First-principles data

We ran PBE on cassiterite (SnO2) and found that its electron effective mass is 0.17 m_e. Measurements on it find an electron mass of 0.3 m_e (density-of-states).

When orthorhombic CdHgZnS3 (space group Imm2) is calculated with PBEsol (remark: without LO-TO splitting), the highest phonon wavenumber at q = 0 (without LO–TO splitting) is 297 cm^-1.

We ran MACE-MPA-0 (machine-learned potential) on rhombohedral Cu4PtNi2Al (space group R-3m) and found that its average volume per atom is 12 Å3/atom.

We ran LDA on Bi2Te3-type In2Te3 (in the unit cell of Sb2Te3) and found that its DOS at the Fermi level is 0.323 states/eV per atom.

We ran WC on trigonal Fe8CuNi3 (space group P-3m1) (remark: doubtful) and found that its net spin moment is 0.5 μ_B/atom.

We ran PBEsol on tetragonal BaSrHf2O6 (space group P4/mmm) (biaxial ε∥ = +2%, (100) plane) and found that its avg. in-plane stress (+ = tension) is 7.179 GPa.

When trigonal Ta2CrC3 (space group P-3m1) is calculated with LDA (VWN), the net spin moment is 0.2 μ_B/atom.

When hcp Cd (space group P63/mmc) is calculated with PBE+D3(BJ), the average volume per atom is 22 Å3/atom. As measured, Cd (P63/mmc) has a volume of 21.59 Å³/atom (diffraction).

We ran PBE+D3 on tetragonal CsPbHBr2 (space group P4/mmm) and found that its average volume per atom is 35 Å3/atom.

When monoclinic GaAlS3 (space group Cc) (+1.5% equibiaxial strain in (001), other strain components zero) is calculated with PBEsol, the electron effective mass is 0.31 m_e.

When orthorhombic Nb2O5 (space group Pbam) is calculated with PBEsol (remark: without LO-TO splitting), the highest phonon wavenumber at q = 0 (without LO–TO splitting) is 985 cm^-1. In experiments on Nb2O5 (H, P2/m), the highest zone-centre phonon is 995 cm⁻¹ (298 K).

When a sheet of CrOBr is calculated with PBE+U, the net spin moment is 1.0 μ_B/atom.

We ran PET-OMat-S (machine-learned potential) on orthorhombic MnFePtNi (space group Pmmm) (+2.4% equibiaxial strain in (001), other strain components zero) and found that its ΔE vs. the undeformed cell is 8.192 meV atom⁻¹ and its avg. in-plane stress (+ = tension) is -2.210 GPa.

We ran PBE+U on cubic YFeO3 (space group Pm-3m) and found that its net spin moment is 1.0 μ_B/atom.

When tetragonal Cu2AlGaS4 (space group I-4) (-3% equibiaxial strain in (001), other strain components zero) is calculated with PBE0, the computed band-gap energy is 3.4 eV.

We ran BLYP on an atomically thin sheet of Sc2Se2Te (biaxial in-plane strain ε = -1.5%) and found that its computed band-gap energy is 0.5 eV.